Simulation summary

At the DFT-PBEsol level, GdZrSb in I4/mmm shows an average volume per atom of 24.9 Å³/atom. According to DFT-PBEsol, MoCo3 in R-3m has an average volume per atom of 11.1 Å³/atom. When MoCo3 (P63/mmc) is measured, the volume is 11.69 Å³/atom (diffraction).